{"formula": "dissociative (e,2e) reaction of gas-phase SeO₂Br leading to neutral SeOBr and the O⁺ ion", "xc": "PBE0-D3(BJ)//ωB97X-D3(BJ)", "remark": "not checked against measurements", "thermochemical threshold energy at 0 K [eV]": 16.26}
{"formula": "bare anatase TiO2(101)", "case": "ordered monolayer of the carboxylic acid C13H26O2 (R-COOH → RCOO* + H*, R = dodecyl, H* on a surface anion)", "xc": "r2SCAN+rVV10 on rev-vdW-DF2 geometries", "remark": "this kind of calculation missed its lab check", "packing density with the lowest energy per molecule (out of 2.58, 3.45 and 5.17) [molecules/nm²]": 2.58}
{"formula": "the gas-phase dissociation AlMe2(SiMe3)⁻ → AlMe2⁻ + SiMe3", "xc": "ωB97M-V//ωB97X-D3(BJ)", "remark": "not checked against measurements", "dissociation energy at 0 K [eV]": 2.29}
{"formula": "CaCo2Si2", "sg": "I4/mmm", "measured": "a = 3.916, c = 9.918 Å (X-ray diffraction)", "xc": "r²SCAN", "lattice constant a [Å]": 3.8656, "lattice constant c [Å]": 9.8806}
{"formula": "step in which adsorbed NbCl₅ and adsorbed SiI₃ react to give adsorbed NbCl₄ and adsorbed SiClI₃ on Si-terminated NbSi₂(10-12)", "xc": "rev-vdW-DF2", "remark": "this method missed its lab check; a lower path, on which other bonds change too, may exist; further bonds break past the saddle", "activation barrier from the separately adsorbed reactants [eV]": 1.08}
{"formula": "O-site vacancy in 1:2 In:Ga amorphous oxide (cation atomic ratio)", "case": "average of all samples", "xc": "r2SCAN + transition-state theory", "remark": "a learned potential made the glass; not checked against measurements", "log10 of the defect's diffusivity in cm²/s (charge +2, at 100 °C)": -19.5, "log10 of the defect's diffusivity in cm²/s (charge +2, at 200 °C)": -15.6, "log10 of the defect's diffusivity in cm²/s (charge +2, at 300 °C)": -13.0, "log10 of the defect's diffusivity in cm²/s (charge +2, at 400 °C)": -11.3}
{"formula": "beta-silicon nitride", "case": "Ta substitutional on Si, net magnetization 0 μB (q = -1), 1 μB (q = -2)", "xc": "HSE", "remark": "the spin is unsure; such barriers missed their lab check, and real ones can be far lower", "classical capture barrier from the configuration-coordinate curves (electron capture at charge -1) [eV]": 0.00, "Marcus capture barrier (electron capture at charge -1) [eV]": 0.00}
{"formula": "one Ag atom on free-standing monolayer 1H-MoSe2 with two Se vacancies, one in each face and as close as they can be", "xc": "rev-vdW-DF2 on r2SCAN+rVV10 geometries", "remark": "the same calculation in r2SCAN+rVV10 missed its lab check", "binding energy (at its deepest site, against the free atom, positive if bound) [eV]": 2.09, "energy relative to the free atom (at the transition state for passing through) [eV]": 0.66, "energy relative to an adatom on the pristine sheet (at its deepest site) [eV]": -1.39, "energy relative to an adatom on the pristine sheet (at the transition state for passing through) [eV]": 1.36}
{"formula": "amorphous InGaZnO4 (cooled at 3 K/ps)", "case": "In atom (bonded to 6 O at 2.10 to 2.23 Å), defect-free, quenched sample 5", "xc": "LAK on r2SCAN geometries", "remark": "such values missed their lab check, which had only other elements; a learned potential made the glass", "quadrupole coupling C_Q of ¹¹⁵In [MHz]": -139}
{"formula": "interstitial O in amorphous In-Zn-O with an In/Zn atomic ratio of 1/3", "case": "site geometry at q = 0: peroxide, O(1)–Zn 1.95 Å, O(1)–In 2.21 Å, O(2)–Zn 1.95, 2.06 Å", "xc": "HISS", "remark": "a learned potential made the glass; not checked against measurements, and a related check on crystals missed; a single hole may be bound too weakly; one site in one model; includes a lasting rearrangement of the glass", "effective correlation energy U [eV]": -1.88}
{"formula": "surface reaction Al(CH₃)₂(ads) + RhF₆(ads) → Al(CH₃)₂F(ads) + RhF₅(ads) on Rh(111)", "xc": "optB88-vdW//rev-vdW-DF2", "remark": "this method puts whole depositions too far uphill", "reaction energy (each species adsorbed separately) [eV]": -2.51}
{"formula": "wurtzite AlN", "sg": "P63mc", "case": "Li on Al's site next to O on N's site, in its lowest form at each charge", "xc": "r²SCAN", "remark": "the spin is unsure; not checked against measurements", "transition level above valence band (+1/0) [eV]": 0.14, "pressure coefficient of the transition level's height above the valence band (+1/0) [meV/GPa]": -5, "pressure coefficient of the transition level's depth below the conduction band (+1/0) [meV/GPa]": 47}